DFT results

[GGA-PBEsol] Lu [P63/mmc]: bulk modulus = 51 GPa [expt.: bulk modulus = 47.6 GPa (hcp, 300 K)]
[GGA-PBEsol] cesium auride [Pm3̄m, No. 221], ε_biax = -1.2% in the (110) plane: bulk modulus = 17 GPa
[GGA-PBEsol] CoNiSi₄ [P4/mmm, No. 123]: bulk modulus = 184 GPa
[PET-OMAD-S (machine-learned potential)] ordered InSb₀.₇₅P₀.₂₅ [P4̄3m, No. 215]: bulk modulus = 47 GPa
[GGA-PBEsol] AlZr₃ [Pm3̄m, No. 221]: bulk modulus = 106 GPa
[GGA-PBE] Ag [Fm-3m]: bulk modulus = 91 GPa [expt.: bulk modulus = 101 GPa (fcc, 298 K)]
[GGA-PBEsol] C₂SiTi [P3m1, No. 156]: bulk modulus = 180 GPa
[r2SCAN meta-GGA] CNbW [Pmn2₁, No. 31]: bulk modulus = 297 GPa
[PET-OMAD-S (machine-learned potential)] Sc2InYN4 [R-3m]: bulk modulus = 177 GPa
[GGA-PBEsol] WNb2CN2 [P-6m2]: bulk modulus = 339 GPa
[PET-OMat-S (machine-learned potential)] ordered Hf₀.₅Ti₀.₅Si₂ [F222, No. 22]: bulk modulus = 134 GPa
[GGA-PBEsol] ordered YAs₀.₅P₀.₅ [P4/mmm, No. 123]: bulk modulus = 87 GPa
[PET-OMAD-S (machine-learned potential)] Ni₂Y [Fd3̄m, No. 227]: bulk modulus = 122 GPa
[GGA-PBEsol] half-Heusler RuSbTa: bulk modulus = 195 GPa
[r2SCAN meta-GGA] TiTaCo6 [P-6m2]: bulk modulus = 254 GPa
[GGA-PBEsol] AlRu₂Ta [P4/mmm, No. 123]: bulk modulus = 247 GPa
[GGA-PBEsol] hexagonal cadmium sulfide, external pressure of 4.5 GPa: bulk modulus = 81 GPa [expt.: CdS (P63mc) at ambient pressure: bulk modulus = 59 GPa]
[r2SCAN meta-GGA] Nb₂TaW [Fm3̄m, No. 225]: bulk modulus = 214 GPa
[PET-OMat-S (machine-learned potential)] ordered W₀.₅Mo₀.₅N [Pmm2, No. 25]: bulk modulus = 353 GPa
[r2SCAN meta-GGA] Al₅Ta₃ [P4/mmm, No. 123]: bulk modulus = 152 GPa
[r2SCAN meta-GGA] CNb₂Si [P6̄m2, No. 187]: bulk modulus = 210 GPa
[GGA-PBEsol] ordered In₀.₅Al₀.₅N [R3̄m, No. 166]: bulk modulus = 214 GPa
[GGA-PBEsol] ordered Ge₀.₇₅Si₀.₂₅ [P4̄m2, No. 115]: bulk modulus = 74 GPa
[GGA-PBEsol] L21 InNi₂Zr: bulk modulus = 157 GPa
[DFT-LDA] BeTe [F-43m], at 6 GPa: bulk modulus = 88 GPa [expt.: BeTe (F-43m) at ambient pressure: bulk modulus = 66.8 GPa]
[GGA-PBEsol] ZnHgTe2 [P-4m2]: bulk modulus = 46 GPa
[GGA-PBEsol] HfSnTe₄ [I4̄, No. 82]: bulk modulus = 15 GPa
[PET-OMAD-S (machine-learned potential)] Ag₂HfIn [Fm3̄m, No. 225]: bulk modulus = 113 GPa
[GGA-PBEsol] rubidium azide [P4/mmm, No. 123]: bulk modulus = 20 GPa [expt.: RbN3 (I4/mcm): bulk modulus = 18.4 GPa (295 K, in-situ high-pressure X-ray diffraction)]
[GGA-PBEsol] In2GaSb3 [I-4m2]: bulk modulus = 45 GPa
[PET-OMAD-S (machine-learned potential)] fcc hafnium: bulk modulus = 110 GPa [expt.: Hf (phase not stated): bulk modulus = 109 GPa (298 K, isothermal)]
[GGA-PBEsol] Al₃Cu [Pm3̄m, No. 221]: bulk modulus = 100 GPa